DFT results

Task: estimate the revPBE+D3 result for L12 CrPt<sub>3</sub>.
Answer: formation energy per atom -0.24 eV per atom

Q: What does B3LYP give for Pb<sub>7</sub>O<sub>4</sub>(BO<sub>3</sub>)Br<sub>3</sub> [C2/c] (remark: it relaxed far from the starting structure)?
A: The formation energy per atom is -1.46 eV per atom.

Task: estimate the r2SCAN+D3 result for monoammonium arsenate (NH<sub>6</sub>AsO<sub>4</sub>) [I-42d].
Answer: formation energy per atom -0.95 eV per atom
When NH6AsO4 (I-42d) is measured, the formation enthalpy is -251.47 kcal/mol, or -0.90873 eV/atom (298 K).

Q: What does GGA-PBEsol give for manganese thiophosphate (MnPS<sub>3</sub>) [C2/m]?
A: The formation energy per atom is -0.38 eV per atom.

Q: What does r²SCAN give for CsH2PO4 [P21/m]?
A: The formation energy per atom is -1.96 eV per atom.
In experiments on it, the formation enthalpy is -374 kcal/mol, or -2.027 eV/atom (298 K).

Task: estimate the r2SCAN+D4 result for Rb2ZrF6 [P-3m1].
Answer: formation energy per atom -3.70 eV per atom

Task: estimate the r²SCAN result for Ba<sub>2</sub>YInTe<sub>5</sub> [Cmc2<sub>1</sub>].
Answer: formation energy per atom -1.58 eV per atom

Task: estimate the rev-vdW-DF2 result for SrSn<sub>2</sub>Se<sub>4</sub> [Fdd2] (remark: it relaxed far from the starting structure).
Answer: formation energy per atom -0.85 eV per atom

Q: What does optB88-vdW give for B33 HfPt?
A: The formation energy per atom is -1.17 eV per atom.
Measurements on HfPt (Cmcm) find a formation enthalpy of -226 kJ/mol (experimental value quoted from Gachon et al.).

Task: estimate the optB88-vdW result for GdPd<sub>3</sub> [Pm-3m].
Answer: formation energy per atom -0.89 eV per atom
In experiments on it, the formation enthalpy is -319 kJ/mol (powder, direct synthesis calorimetry).

Q: What does r2SCAN0 give for Heusler Ni<sub>2</sub>NbGa?
A: The formation energy per atom is -0.33 eV per atom.

Task: estimate the r2SCAN+D4 result for Cu<sub>12</sub>Sb<sub>4</sub>S<sub>13</sub> tetrahedrite.
Answer: formation energy per atom -0.31 eV per atom
In the lab, it shows a formation enthalpy of -929 kJ/mol (at 298 K, by electromotive force measurements).

Task: estimate the GGA-PBE result for B2 thallium monobromide.
Answer: formation energy per atom -0.84 eV per atom
Measurements on it find a formation enthalpy of -173.2 kJ/mol (298.15 K).

Q: What does RPBE give for Ni3V2O8 [Cmce]?
A: The formation energy per atom is -1.49 eV per atom.

Q: What does revPBE give for LaNiC2 [Amm2]?
A: The formation energy per atom is -0.23 eV per atom.

Task: estimate the optB86b-vdW result for RbTbSe<sub>2</sub> [R-3m].
Answer: formation energy per atom -1.80 eV per atom

Q: What does r²SCAN give for B20 iron monogermanide?
A: The formation energy per atom is 0.11 eV per atom.

Task: estimate the PBE0 result for CsTmZnTe<sub>3</sub> [Cmcm].
Answer: formation energy per atom -1.30 eV per atom

Task: estimate the vdW-DF3-opt2 result for inyoite (CaB<sub>3</sub>O<sub>3</sub>(OH)<sub>5</sub>·4H<sub>2</sub>O) (remark: it relaxed far from the starting structure).
Answer: formation energy per atom -1.64 eV per atom

Q: What does HSE give for Ba<sub>3</sub>Er<sub>2</sub>P<sub>4</sub>S<sub>16</sub> [Pbcn]?
A: The formation energy per atom is -1.32 eV per atom.

Task: estimate the revPBE result for lanthanum copper oxysulfide (LaCuOS) [P4/nmm].
Answer: formation energy per atom -1.95 eV per atom

Task: estimate the r²SCAN result for Cs<sub>2</sub>HgSe<sub>2</sub> [Pbam].
Answer: formation energy per atom -1.04 eV per atom

Task: estimate the r2SCAN+D3 result for cubic barium difluoride [Fm-3m].
Answer: formation energy per atom -4.22 eV per atom
In experiments on BaF2 (Fm-3m), the formation enthalpy is -1207.1 kJ/mol (298 K).

Q: What does PBE+D3 give for FeGe(OH)<sub>6</sub> [P1] (remark: D3 may have made this false)?
A: The formation energy per atom is -1.18 eV per atom.